SevenNet-0 (machine-learned potential) run on Zn3BeS4 (P3m1, no. 156) finished: bulk modulus = 72 GPa
DFT (LDA) run on La2NF2Br (P-6m2, no. 187) finished: calculated band gap = 1.56 eV
DFT-PBE run on ScRbO2 (P6_3/mmc, no. 194), biaxial ε_∥ = -4.5%, (0001) plane finished: hole mass (harmonic mean over directions) = 1.211 m_e, energy relative to the unstrained cell = 54.49 meV/atom, mean in-plane stress, positive in tension = -13.74 GPa
SevenNet-0 (machine-learned potential) run on Zr2LaNaO6 (P4/mmm, no. 123) finished: shear modulus (Hill average) = 69.59 GPa, Young's modulus (Hill average) = 182.6 GPa, elastic constant C11 = 286.3 GPa, elastic constant C12 = 76.33 GPa, elastic constant C13 = 106.7 GPa, elastic constant C33 = 309.8 GPa
DFT-PBE run on CoCu (C2/m), -0.8% uniaxial strain along [100] finished: largest spin moment on one atom = 1.593 μB, energy relative to the unstrained cell = 0.102 meV/atom, uniaxial stress, positive in tension = -0.815 GPa
DFT-PBE run on TiZrN2 (P4/mmm, no. 123), +1% [001] uniaxial strain, lateral dimensions fixed finished: mean distance to the nearest neighbour = 2.225 Å, shortest distance from Ti to its first shell of neighbours = 2.225 Å, longest distance from Ti to its first shell of neighbours = 2.237 Å
DFT-PBE run on RhLiRb2Cl6 (P-3m1, no. 164) (remark: doubtful: it includes the strain energy of another functional's geometry) finished: formation energy = -1.47 eV per atom
DFT-HSE06 run on TiZrSe4, sheet, on the lattice of HfZrSe4 (remark: doubtful: the step to a band edge, which was taken from another method's bands, may not hold here) finished: calculated smallest direct gap = 0.795 eV
DFT-PBEsol run on 4H-zinc monosulfide (P6_3mc, no. 186), initial structure: P63mc finished: volume = 19.2 Å³ per atom; vs lab value: volume 19.81 Å³/atom (4-layer polytype, diffraction)
DFT-PBEsol run on Cd5Al3 (Amm2), -1.5% biaxial strain in the (001) plane (remark: doubtful: the cells may differ in a second way, such as a distortion that only some of them made, so their differences needn't come from the stated change) finished: lattice constant c = 10.99 Å, density = 6.803 g/cm³, mean distance to the nearest neighbour = 2.777 Å, longest distance from Cd to its first shell of neighbours = 3.157 Å, strain normal to the (001) plane = 1.336 %
DFT (LDA) run on In2LiNaTe2 (P-3m1, no. 164) (remark: doubtful: it includes the strain energy of another functional's geometry) finished: formation energy = -0.35 eV per atom
HSE06@PBE run on PtS (P42/mmc), -1% biaxial strain in the (001) plane finished: calculated smallest direct gap = 1.629 eV; vs lab value: unstrained PtS (P42/mmc): optical gap 0.8 eV (298 K)
PET-OMat-S+D3(BJ) (machine-learned potential) run on chromic anhydride (Ama2, no. 40), (001) in-plane biaxial strain of -3.6%, no out-of-plane cell relaxation finished: energy relative to the unstrained cell = 8.558 meV/atom, mean in-plane stress, positive in tension = -2.826 GPa
MACE-MPA-0 (machine-learned potential) run on Pb6O (P-31c, no. 163) finished: lowest optical phonon at the zone centre (negative if imaginary) = -96.22 cm⁻¹
HSE06+D3(BJ) run on Bi2Sb2SeTe5, two-dimensional structure, uniaxial strain of +3% parallel to the shortest primitive vector (remark: doubtful: the k-points may have missed a band edge, or a crossing of bands) finished: calculated band gap = 0.95 eV
vdW-DF run on Ba2CaWO6 (I4/m), -1.5% biaxial strain in the (110) plane (remark: doubtful) finished: hole mass (harmonic mean over directions) = 2.259 m_e
DFT (LDA) run on 1T-hafnium(IV) selenide (P-3m1, no. 164) finished: volume = 23.2 Å³ per atom
MACE-MPA-0 (machine-learned potential) run on HfZrPb2O6 (Pmm2, no. 25), biaxial ε_∥ = +1%, (001) plane finished: energy relative to the unstrained cell = 2.013 meV/atom, mean in-plane stress, positive in tension = 2.187 GPa
r2SCAN+D3(BJ) run on Pt4Se7Te (Cm, no. 8), biaxial ε_∥ = -0.8%, (001) plane finished: longest distance from Pt to its first shell of neighbours = 2.643 Å, strain normal to the (001) plane = 0.497 %
revPBE run on Sn3Ge2Pb (P3m1, no. 156) finished: density of states within about 0.2 eV of the Fermi level = 0.203 states/eV per atom
HSE06@PBE run on InGaO3 (C2/m, no. 12), external pressure of 8 GPa finished: calculated smallest direct gap = 3.295 eV; vs lab value: InGaO3 (β-Ga2O3 type, C2/m) at ambient pressure: band gap 3.3 eV (approximate)
MS2 run on Ag2SrAs2 (P4/nmm, no. 129) (remark: doubtful: it includes the strain energy of another functional's geometry) finished: formation energy = -0.47 eV per atom
PET-OMAD-S (machine-learned potential) run on HgBa (Pm-3m, no. 221) finished: bulk modulus = 27 GPa
DFT-PBE run on AuCu5Sn6 (C2/m) finished: density of states within about 0.4 eV of the Fermi level = 0.357 states/eV per atom